Simulation summary

When RbCdBiBr3Cl3 in P1, No. 1 is calculated with SOGGA, the calculated band gap is 3.67 eV.
When Zn3STe2 in P-3m1 is calculated with PET-OMAD-S (machine-learned potential), the shear modulus (Hill average) is 29.14 GPa, the Young's modulus (Hill average) is 76.89 GPa, the elastic constant C11 is 103.2 GPa, the elastic constant C12 is 52.52 GPa, the elastic constant C13 is 53.31 GPa and the elastic constant C33 is 114.4 GPa.
We ran PBEsol on MgNiO2 in Pmmm and found that its hole mass (harmonic mean over directions) is 1.034 m_e, its shear modulus (Hill average) is 108.7 GPa, its Young's modulus (Hill average) is 273.7 GPa, its largest spin moment on one atom is 1.288 μB, its Poisson's ratio (Hill average) is 0.259 and its longitudinal speed of sound in a polycrystal is 7.921 km/s.
We ran PET-OMat-S (machine-learned potential) on Co2NiCdN in P4/mmm, No. 123 and found that its lowest optical phonon at the zone centre (negative if imaginary) is 145.1 cm⁻¹.
We ran PBEsol on RbY2TlS4 in P-6m2, No. 187 (remark: without LO-TO splitting) and found that its highest zone-center phonon frequency is 306 cm⁻¹.
When YScGe2O7 in C2, No. 5 ((001) plane strained biaxially by -0.8%) is calculated with r²SCAN, the lowest optical phonon at the zone centre (negative if imaginary) is 85.94 cm⁻¹.
We ran HSEsol on La6MoO12 in R-3, No. 148 ((10-10) plane strained biaxially by +0.75%) and found that its calculated smallest direct gap is 3.733 eV.
When SrMg2Cu in R3m, No. 160 is calculated with SevenNet-l3i5 (machine-learned potential), the bulk modulus is 29 GPa.
We ran PET-OMAD-S (machine-learned potential) on chalcopyrite ZnSiN2 and found that its lowest optical phonon at the zone centre (negative if imaginary) is 167.6 cm⁻¹, its mean lattice thermal conductivity at 300 K is 45.20 W/(m K), its lattice thermal conductivity across the c axis at 300 K is 45.72 W/(m K), its lattice thermal conductivity along the c axis at 300 K is 44.17 W/(m K) and its mean lattice thermal conductivity at 300 K with a single isotope of each element is 47.51 W/(m K).
When Mo2AlNi in Cmmm, No. 65 is calculated with RPA@PBEsol (remark: doubtful: it includes the strain energy of another functional's geometry), the formation energy is -0.04 eV per atom.
Measurements on unstrained BaO (Fm-3m) find a highest zone-centre phonon of 146 cm⁻¹ (infrared TO mode). We ran r²SCAN on NiAs-type BaO in P63/mmc (+2% biaxial strain in the (10-10) plane) (remark: without LO-TO splitting) and found that its highest zone-center phonon frequency is 421 cm⁻¹.
We ran PBEsol on HgIn2PbCl4 in C2/m and found that its hole mass (harmonic mean over directions) is 0.528 m_e, its shear modulus (Hill average) is 8.16 GPa, its Young's modulus (Hill average) is 21.62 GPa, its Poisson's ratio (Hill average) is 0.325 and its longitudinal speed of sound in a polycrystal is 2.347 km/s.
We ran PBEsol on KSbO2 in C2/c, No. 15 and found that its bulk modulus is 30 GPa.
When YAg4Al in F-43m, No. 216 is calculated with PBEsol, the longitudinal speed of sound in a polycrystal is 4.443 km/s, the transverse speed of sound in a polycrystal is 2.269 km/s and the elastic Debye temperature is 284.4 K.
When AgInS2 (I-42d) is measured, the band gap is 1.9 eV (chalcopyrite, direct, at unspecified low temperature, electroreflectance). When tetragonal AgInS2 is calculated with B1WC, the calculated band gap is 1.30 eV.
We ran r²SCAN on Li2ClI in I-42d, No. 122 ((001) plane strained biaxially by +1.5%) and found that its lattice constant a is 6.030 Å, its lattice constant c is 11.62 Å, its density is 2.770 g/cm³, its mean distance to the nearest neighbour is 2.499 Å, its shortest distance from Li to its first shell of neighbours is 2.406 Å and its longest distance from Li to its first shell of neighbours is 2.406 Å.
We ran MACE-MPA-0 (machine-learned potential) on MgZr2In in Fmmm (remark: doubtful: the cell and its end members may not have kept one structure) and found that its energy of mixing from MgZr3 and MgIn3 in the I4/mmm structure is -189.3 meV/atom.
We ran PBEsol on MgNi2In in P4/mmm, No. 123 and found that its volume is 14.2 Å³ per atom.
We ran HSE06+D3(BJ) on Th3Te3H3IBr2 in Cm, No. 8 and found that its lowest optical phonon at the zone centre (negative if imaginary) is 56.95 cm⁻¹.
We ran AM05 on YNiIn in P-62m, No. 189 and found that its density of states within about 0.2 eV of the Fermi level is 0.796 states/eV per atom.
When TaNb6VSe4 in I4mm, No. 107 is calculated with HSE03+SOC, the density of states within about 0.4 eV of the Fermi level is 0.488 states/eV per atom.
We ran PBEsol on Ta2NbAl9 in Fmmm, No. 69 and found that its formation energy is -0.36 eV per atom.
We ran HSEsol on Ti3Pt4 in I4/mmm, No. 139 (-0.8% [100] uniaxial strain) and found that its calculated band gap is 0.00 eV.
As measured, SrAu5 (P6/mmm) has a volume of 21.10 Å³/atom (diffraction). We ran PET-MAD-S 1.6 (machine-learned potential) on SrAu5 in F-43m, No. 216 and found that its volume is 20.7 Å³ per atom.